{"formula": "trigonal Ba3Mg2Cu2Bi4", "sg": "P-3m1", "xc": "GGA-PBEsol", "ΔHf [eV atom⁻¹]": -0.59}
{"formula": "orthorhombic Ag2MgGeS2Se2", "sg": "Fmm2", "xc": "r²SCAN", "ΔHf [eV atom⁻¹]": -0.59}
{"formula": "rhombohedral ZrSn2S6", "sg": "R-3", "xc": "HSE06+D3(BJ)", "ΔHf [eV atom⁻¹]": -0.96}
{"formula": "orthorhombic Ge3Si2", "sg": "Imma", "xc": "LAK", "remark": "doubtful: it includes the strain energy of another functional's geometry", "ΔHf [eV atom⁻¹]": 0.03}
{"formula": "monoclinic Ba2UP2O10", "sg": "C2/m", "xc": "revTPSS", "remark": "doubtful: it includes the strain energy of another functional's geometry", "ΔHf [eV atom⁻¹]": -2.85}
{"formula": "Mg3CdSn2O6", "sg": "P4mm", "xc": "MACE-MPA-0 (machine-learned potential)", "remark": "doubtful: it includes the strain energy of another functional's geometry", "ΔHf [eV atom⁻¹]": -1.75}
{"formula": "B2 scandium antimonide", "observed": "ScSb (Fm-3m): formation enthalpy -224 kJ/mol (298 K, direct synthesis calorimetry)", "xc": "r²SCAN", "ΔHf [eV atom⁻¹]": -0.68}
{"formula": "tetragonal SnWS4", "sg": "P-4m2", "xc": "r²SCAN", "ΔHf [eV atom⁻¹]": -0.57}